C5H3NO3S (Pna21): theory against experiment

Volume. Calculations give 11.26 Å³/atom with r2SCAN+rVV10. Experiment gives 11.80 Å³/atom (100 K, diffraction).